DFT (PBEsol) run on BiTi₂NaO₆ (R3, #146) finished: lowest optical phonon at the zone centre (negative if imaginary) = 101.2 cm⁻¹, mean electronic relative permittivity = 6.674, long-wavelength refractive index (mean over directions) = 2.583, birefringence (extraordinary less ordinary index) = -0.216 [lab value: BiTi2NaO6 (alloy, R3c): refractive index = 2.321 (film, transmission fringes)]